Calculated properties

HSE06 run on PbAg2SiS3Se (space group P1) finished: average volume per atom = 23.7 A^3/atom
PBEsol run on AuBiOSe (space group Cmme) finished: average volume per atom = 19.1 A^3/atom
HSE06 run on LaAlSi (space group P-6m2) finished: average volume per atom = 22.8 A^3/atom
vdW-DF2 run on LaYPd2Ga2 intermetallic (space group P-3m1) finished: average volume per atom = 23.4 A^3/atom
MS0 run on GaAlPSb (space group P-4m2), under 1.5 GPa finished: average volume per atom = 24.1 A^3/atom
HSE06 run on Pb3C2Ge (space group Cm) finished: average volume per atom = 22.2 A^3/atom
N12 run on PbHgSnS3 (lead mercury tin sulfide) (space group P3m1) finished: average volume per atom = 23.5 A^3/atom
HSE06 run on MgCu4In intermetallic (space group F-43m) finished: average volume per atom = 14.7 A^3/atom
r2SCAN run on Zr3Cd intermetallic (space group Pm-3m) finished: average volume per atom = 22.1 A^3/atom
PBEsol run on hcp elemental silver, biaxial ε∥ = +1%, (11-20) plane finished: average volume per atom = 16.9 A^3/atom [measured: unstrained Ag (P63/mmc): volume = 17.81 Å³/atom (diffraction)]
HISS run on SrCaSb4 (space group P-1), -1% biaxial strain in the (001) plane finished: average volume per atom = 30.6 A^3/atom
HSE06 run on TiRhAl5 intermetallic (space group P4/mmm) finished: average volume per atom = 15.9 A^3/atom
PET-OMat-S+D3(BJ) (machine-learned potential) run on Ga5AlN2P4 (space group P3m1), -1.6% biaxial strain in the (11-20) plane finished: average volume per atom = 16.8 A^3/atom
PBEsol run on BaPt4Al intermetallic (space group F-43m) finished: average volume per atom = 18.7 A^3/atom
HSE06 run on LaYCu2Si2 (lanthanum yttrium copper silicide) (space group P-3m1) finished: average volume per atom = 20.0 A^3/atom
SevenNet-0 (machine-learned potential) run on barium aluminum niobate (Ba2AlNbO6) (space group Fm-3m) finished: average volume per atom = 13.2 A^3/atom